Q: What does RPBE give for Sr₂TaSnO₆ (space group P4/mmm, No. 123)?
A: The calculated energy band gap is 0.00 eV.

Task: estimate the DFT-PBEsol result for TaSbO5 (space group I4mm).
Answer: calculated energy band gap 1.93 eV

Task: estimate the AM05 result for HfSn₂GeO₈ (space group Cm, No. 8).
Answer: calculated energy band gap 1.59 eV

Task: estimate the DFT-HSE06 result for an ultrathin sheet of ZrSeTe.
Answer: calculated energy band gap 0.95 eV

Q: What does DFT-r2SCAN give for WTiSi₄ (space group Cmme, No. 67)?
A: The calculated energy band gap is 0.00 eV.

Task: estimate the DFT-PBE result for TiCo₂Hg (space group Fm3̄m, No. 225) (in the TiCo₂Sn lattice).
Answer: calculated energy band gap 0.00 eV

Q: What does GW (G0W0 from PBE) give for cubic BaZrO3 (space group Pm-3m)?
A: The calculated energy band gap is 4.59 eV.
In experiments on it, the band gap is 4.97 eV (powder, 295 K, diffuse reflectance).

Q: What does PBE0@PBE give for MgZnO₂ (space group R3m, No. 160) ((101̄0)-plane biaxial strain: -2%)?
A: The calculated energy band gap is 4.10 eV.
Experiment gives MgZnO2 (alloy, P63mc) a band gap of 4.5 eV (film).

Q: What does DFT-PBEsol give for In₃ScO₆ (space group R3, No. 146)?
A: The calculated energy band gap is 2.11 eV.

Q: What does vdW-DF-cx give for Pt₂S₃Se (space group P3m1, No. 156) (remark: doubtful: the gap is so narrow that the bands may be crossed or inverted)?
A: The calculated energy band gap is 0.03 eV.

Task: estimate the PBE0@PBE result for Ba₃Sn₂ (space group P4₃2₁2, No. 96) (-1% [001] uniaxial strain) (remark: doubtful: the k-points may have missed a band edge, or a crossing of bands).
Answer: calculated energy band gap 1.45 eV

Q: What does DFT-PBE give for an ultrathin sheet of HgI₂ (mercuric iodide)?
A: The calculated energy band gap is 1.52 eV.

Task: estimate the PW91 result for RuNi (space group R-3m).
Answer: calculated energy band gap 0.00 eV

Q: What does RPBE give for Ta2WGe6 (space group C222) (on the lattice of V2WGe6)?
A: The calculated energy band gap is 0.00 eV.

Task: estimate the HSE06@PBE result for an ultrathin sheet of Ga₄Te₂SeS (strained -2.4% along both in-plane axes).
Answer: calculated energy band gap 2.19 eV

Q: What does DFT-PBE give for HfZrO₄ (HZO) (space group P2₁/c, No. 14)?
A: The calculated energy band gap is 3.85 eV.